Simulation summary

[HSE06] CoAl2 (Fm-3m): density of states within about 0.2 eV of the Fermi energy = 0.494 states/eV per atom, ⟨v_F⟩ = 7.435 10⁵ m/s, G_VRH = 52.03 GPa, E_VRH = 137.5 GPa, second-order elastic constant C11 = 208.4 GPa, second-order elastic constant C12 = 88.46 GPa
[AM05] ordered Cd0.5Mg0.5S0.5Se0.5 (P-4m2): ΔH_f = -0.91 eV/atom
[r²SCAN] CaZnSn (F-43m): ΔH_f = -0.52 eV/atom
[HSE06] CsRbNiO2 (Cmcm): highest zone-center phonon frequency of the computed cell = 841.5 1/cm, largest local magnetic moment (spin contribution) = 1.461 μB, mixing energy relative to Cs2NiO2 and Rb2NiO2 in the I4/mmm structure = 7.407 meV per atom
[LDA] tetragonal iron disilicide, -2% [001] uniaxial strain: volume per atom = 11.8 Å^3/atom [experiment: unstrained FeSi2 (P4/mmm): volume = 12.47 Å³/atom (diffraction)]
[MACE-MPA-0 (machine-learned potential)] Pd4NiAu (P4/mmm): volume per atom = 15.2 Å^3/atom
[PET-OMAD-S (machine-learned potential)] Ir5In (P-62m) (remark: without LO-TO splitting): top zone-centre optical mode = 203 1/cm
[PET-OMat-S (machine-learned potential)] TaNi2Si2 (I4/mmm): bulk modulus = 198 GPa